Task: estimate the MACE-MPA-0 (machine-learned potential) result for Mg3 Os1 Sc2 (P4/mmm).
Answer: bulk elastic modulus 50 GPa

Task: estimate the MACE-MPA-0 (machine-learned potential) result for As1 B1 Ga3 N3 (P3m1).
Answer: bulk elastic modulus 119 GPa

Task: estimate the DFT-PBEsol result for Cu1 Si1 V2 (P4/mmm).
Answer: bulk elastic modulus 200 GPa

Q: What does DFT-PBEsol give for Cs2 S4 Sc1 Y1 (P-3m1)?
A: The bulk elastic modulus is 48 GPa.

In the lab, MgSiN2 (Pna21) shows a bulk modulus of 184 GPa (powder).
Task: estimate the DFT-PBEsol result for MgSiN2 (P3m1).
Answer: bulk elastic modulus 159 GPa

Q: What does MACE-MPA-0 (machine-learned potential) give for Cu2NiI4 (I-42m)?
A: The bulk elastic modulus is 18 GPa.

Q: What does MACE-MPA-0 (machine-learned potential) give for Fe1 Ti4 (I4/m)?
A: The bulk elastic modulus is 132 GPa.

Task: estimate the DFT-HSE06 result for C1 Hf1 N3 Nb3 (Pm-3m).
Answer: bulk elastic modulus 324 GPa

Q: What does DFT-PBEsol give for ordered Ta₂.₅Nb₀.₅C₂ (P4/m)?
A: The bulk elastic modulus is 299 GPa.

Q: What does DFT-PBEsol give for B2 La2 Ni1 Pt1 Rh4 (I4/mmm)?
A: The bulk elastic modulus is 181 GPa.

Q: What does DFT (LDA) give for Au1 Ba2 P1 (Fm-3m)?
A: The bulk elastic modulus is 49 GPa.

Task: estimate the DFT-PBEsol result for Be1 Hg1 Te3 Zn1 (P3m1).
Answer: bulk elastic modulus 49 GPa

Q: What does DFT-PBEsol give for Ag1 Al2 V1 (P4/mmm)?
A: The bulk elastic modulus is 130 GPa.

Q: What does MACE-MPA-0 (machine-learned potential) give for Pt2 Si2 Zn1 (C2/m)?
A: The bulk elastic modulus is 149 GPa.

Task: estimate the DFT-PBEsol result for ordered VMo₀.₇₅W₀.₂₅ (Fmmm).
Answer: bulk elastic modulus 245 GPa

Task: estimate the DFT-HSE06 result for P1 Pt1 Sr2 (Amm2).
Answer: bulk elastic modulus 52 GPa